First-principles data

r2SCAN+rVV10 run on cubic CdTe(110) covered by chalcopyrite AgInTe2(110) finished: interfacial work of separation = 0.735 J m⁻², shortest distance across the interface = 2.76 Å, interface dipole Δ = 0.0925 eV
r2SCAN+rVV10 run on P6/mmm VB2(10-11) on Fm-3m Li3Sb(111) (remark: this method failed a lab check: work of separation) finished: interfacial work of separation = 1.36 J m⁻²
r2SCAN+rVV10 run on half-Heusler YNiSb(110) covered by cubic ScNiSb(110) finished: interfacial work of separation = 3.20 J m⁻², shortest distance across the interface = 2.59 Å, interface dipole Δ = 0.459 eV
vdW-DF-cx run on trigonal MgHf2N2 (space group P-3m1) finished: density = 10.08 g cm⁻³, ΔE vs. competing phases = 437 meV per atom, electronic density of states at the Fermi level N(EF) = 0.58 per eV per atom
r2SCAN+rVV10 with HSE06 band edges run on Fm-3m RbCl(100) on Pmn21 Ag3PS4(100) finished: valence band offset of RbCl with respect to Ag3PS4 = -2.02 eV, conduction band offset of RbCl with respect to Ag3PS4 = 1.98 eV
HSE06 with r2SCAN's spin-orbit shift run on MoTe2 on PtSeS finished: calculated energy gap of PtSeS = 2.11 eV, calculated energy gap of MoTe2 = 1.37 eV
r2SCAN run on monoclinic Ge2Si2O7 (space group C2) finished: ΔEf = -2.2 eV/atom
r2SCAN run on CrB-type ZrSi finished: energy liberated by reaction with solid Al = 0.05 eV per Al atom, first-step aluminum uptake by weight of starting material = 33.9 %
r2SCAN run on monoclinic PbY2SnTa2O12 (space group P2/c) finished: electronic dielectric permittivity εel (r2SCAN meta-GGA) = 4.69
r2SCAN+rVV10 run on monoclinic BaBiO3(111) covered by cubic TbHg(110) finished: shortest distance across the interface = 2.12 Å, interface dipole Δ = -0.500 eV
r2SCAN run on MgZr3N (space group P3m1) finished: volume per atom = 19 Å³/atom
r2SCAN+rVV10 run on orthorhombic GdScO3(001) covered by face-centered cubic Au(111), coincidence cell 2 (remark: this method failed a lab check: work of separation) finished: interfacial work of separation = 1.10 J m⁻²
r2SCAN+rVV10 with HSE06 band edges run on tetragonal CuGaS2(101) covered by α-CaF2(110), coincidence cell 2 finished: valence band offset of CaF2 with respect to CuGaS2 = -4.37 eV, conduction band offset of CaF2 with respect to CuGaS2 = 2.94 eV
r2SCAN+rVV10 run on Fm-3m CaO(100) on P21/c ZrO2(110), fit 2 finished: interfacial work of separation = 1.16 J m⁻², shortest distance across the interface = 2.13 Å, interface dipole Δ = -1.54 eV
r2SCAN run on orthorhombic Zr3BeB5 (space group Cmcm) finished: density = 5.80 g cm⁻³, ΔE vs. competing phases = -2 meV per atom, E_coh per atom = 6.70 eV/atom, electronic density of states at the Fermi level N(EF) = 0.20 per eV per atom
r2SCAN run on Ta0.6Ge0.4O2.3/4H-SiC (remark: a learned potential made the glass) finished: density ρ of the insulating film = 5.59 g cm⁻³, optical permittivity of the dielectric = 3.33
r2SCAN run on Be on InAs(110) finished: interfacial energy = 1.70 J m⁻²
r2SCAN+rVV10 run on trigonal Sm2O2S(01-11) covered by tetragonal BiOBr(001) finished: interfacial work of separation = 0.370 J m⁻², shortest distance across the interface = 3.22 Å, interface dipole Δ = -0.369 eV
r2SCAN+rVV10 run on Cmmm BiTi8O7(010) on Pnma PbBr2(001) (remark: this method failed a lab check: work of separation) finished: interfacial work of separation = 0.806 J m⁻²
r2SCAN+rVV10 with HSE06 band edges run on F-43m CdSe(100) on Fm-3m PbS(100), fit 2 finished: valence band offset of CdSe with respect to PbS = -0.694 eV, conduction band offset of CdSe with respect to PbS = 0.253 eV
r2SCAN+rVV10 run on P4/nmm BiOI(001) on Pm-3m SrTiO3(100) finished: interfacial work of separation = 0.396 J m⁻², shortest distance across the interface = 3.18 Å, interface dipole Δ = -0.795 eV
r2SCAN run on Ta6CoB2 (space group P-62m), (10-10) surface, no spin finished: electron work function = 4.0 eV
r2SCAN+rVV10 run on monoclinic Al2Si8C9O (space group P21) finished: modulus of rigidity (G) = 169 GPa, elastic modulus (E) = 400 GPa
r2SCAN+rVV10 run on La(001)/YF3(010) (β-YF3 type) interface (remark: this method failed a lab check: a work of adhesion's change between two substrates) finished: interfacial work of separation = 0.680 J m⁻², effective work of adhesion min(W_sep, 2γ_metal) = 0.676 J m⁻², Young–Dupré contact angle = 101 °
r2SCAN run on L12 ZrAl3 finished: volume per atom = 17 Å³/atom [measured: ZrAl3 (I4/mmm): volume = 17.34 Å³/atom (diffraction)]
r2SCAN+rVV10 run on orthorhombic LaYO3(100) covered by cubic GaAs(100) finished: interfacial work of separation = 1.06 J m⁻², shortest distance across the interface = 1.87 Å, interface dipole Δ = 1.48 eV
r2SCAN run on tetragonal YRu4Si2 (space group P42/mnm) finished: net spin moment = 0.0 μ_B/atom
r2SCAN+rVV10 run on cubic Si(100) covered by chalcopyrite CaGeN2(001) finished: shortest distance across the interface = 1.71 Å
r2SCAN+rVV10 with HSE06 band edges run on tetragonal CuGaS2(110) covered by orthorhombic ZnCl2(010) finished: valence band offset of ZnCl2 with respect to CuGaS2 = -2.67 eV, conduction band offset of ZnCl2 with respect to CuGaS2 = 0.712 eV
r2SCAN+rVV10 run on orthorhombic YF3(010) covered by cubic TaN(100), coincidence cell 2 (remark: this method failed a lab check: work of separation) finished: interfacial work of separation = 1.01 J m⁻²
r2SCAN+rVV10 with HSE06 band edges run on triclinic HfZrO4(001) [baddeleyite (001)] covered by cubic ScN(100) finished: valence band offset of ScN with respect to HfZrO4 = 2.17 eV, conduction band offset of ScN with respect to HfZrO4 = -2.28 eV
r2SCAN+rVV10 with HSE06 band edges run on rhombohedral MgCN2(01-12) covered by cubic YN(100) finished: valence band offset of YN with respect to MgCN2 = 2.14 eV, conduction band offset of YN with respect to MgCN2 = -1.82 eV